Crystal	Symmetry	System	measured	Method	Remark	Result
Sc₂AgSnN₄	P-6m2	-	-	vdW-DF-C09	doubtful: it includes the strain energy of another functional's geometry	heat of formation -0.84 eV atom⁻¹
ordered Ga₀.₅In₀.₅As₀.₅Sb₀.₅	R3m	-	-	PBEsol	-	heat of formation -0.16 eV atom⁻¹
Mg₃SeTe₂	P3m1	-	-	PBE	-	heat of formation -0.98 eV atom⁻¹
Ni₂Ge	P6₃/mmc	at 20 gigapascals	-	PBEsol	-	cell volume per atom 10.5 A^3/atom
CaCd2P2	P-3m1	-2% biaxial strain in the (0001) plane	unstrained CaCd2P2 (P-3m1): band gap 1.58 eV (powder, photoluminescence)	GLLB-SC	-	computed smallest direct gap 1.927 eV
WMoS2Se2	P3m1	+2% biaxial strain in the (0001) plane, other dimensions held	WMoS2Se2 (alloy, P63/mmc): optical gap 1.74 eV (nanostructure, UV-Vis absorbance)	HSE06@PBE	-	computed smallest direct gap 1.434 eV
Cu₃Ga	Pm-3m	-	-	LDA	without LO-TO splitting	highest-frequency Γ mode without LO–TO splitting 244 cm-1
Zn₃GeSSe₂Te	Pm	-	-	PET-OMAD-S (machine-learned potential)	-	heat of formation -0.45 eV atom⁻¹
ScLuAl₂Se₆	P2₁/c	-	-	SevenNet-0 (machine-learned potential)	-	bulk modulus B 56 GPa
ordered WS₁.₂₅Se₀.₇₅	Pm	(001)-plane biaxial strain: +1%	-	PBE+D3(BJ)	-	cell volume per atom 18.6 A^3/atom
matlockite-type NdOCl	-	+0.5% [100] uniaxial strain	unstrained NdOCl (P4/nmm): volume 18.25 Å³/atom (diffraction)	PBEsol	-	cell volume per atom 17.5 A^3/atom
GeBiGaSe₄	I-4m2	at 3 gigapascals	-	SevenNet-l3i5 (machine-learned potential)	-	cell volume per atom 24.2 A^3/atom
HfPtSe₂Te₂	P2/m	at 6 gigapascals	-	MACE-MPA-0 (machine-learned potential)	-	cell volume per atom 23.3 A^3/atom
SnSi4C5	I-4m2	-	-	PET-MAD-S 1.6 (machine-learned potential)	-	heat of formation -0.05 eV atom⁻¹
ordered CuIn₀.₅Al₀.₅O₂	C2/m	+1% [100] uniaxial strain	-	SevenNet-0+D3(BJ) (machine-learned potential)	-	strain energy per atom 1.027 meV/atom; uniaxial tensile stress (negative in compression) 2.838 GPa
Ba₂ScTaO₆	P4/mmm	-	-	PBE	doubtful	electron effective mass m* 0.46 m_0
TaNb₂W₃C₅	Cm	(010)-plane biaxial strain: -2%	-	r2SCAN	-	length of lattice vector a 5.310 angstrom; b 9.540 angstrom; lattice parameter c 5.261 angstrom; ρ 12.99 g/cm3; mean nearest-neighbour distance 2.119 angstrom; smallest first-neighbour distance of carbon 2.053 angstrom
cubic BaTiO₃	-	-	volume 13.61 Å³/atom (diffraction)	SevenNet-l3i5+D3(BJ) (machine-learned potential)	-	cell volume per atom 12.9 A^3/atom
ordered GaP₀.₂As₀.₈	R3m	-	-	WC	doubtful: it includes the strain energy of another functional's geometry	heat of formation -0.34 eV atom⁻¹
Mg2Co2ZnO5	P1	-	-	PBE+U	-	cell volume per atom 9.8 A^3/atom
double perovskite Cs₂CuBiCl₆	-	at 2 gigapascals	-	HSE06	-	computed band gap E_g 2.10 eV
InSbNi₂O₆	R3	(0001)-plane biaxial strain: -3%	-	mBJ	-	magnetization M 0.00 μ_B/atom
ZrNbGeSi	R3m	-	-	PBE	-	ρ 6.318 g/cm3; mean nearest-neighbour distance 2.616 angstrom; length of lattice vector a 3.714 angstrom; lattice parameter c 18.80 angstrom; mean distance d_avg of the 6 nearest atoms from the Ge site 2.694 angstrom
antiperovskite Ca₃SnO	Pm-3m	-	-	PBE	-	longitudinal wave velocity of the polycrystalline aggregate 5.578 km/s; polycrystalline shear wave velocity 3.502 km/s; Debye temperature Θ_D from the average sound velocity 404.9 K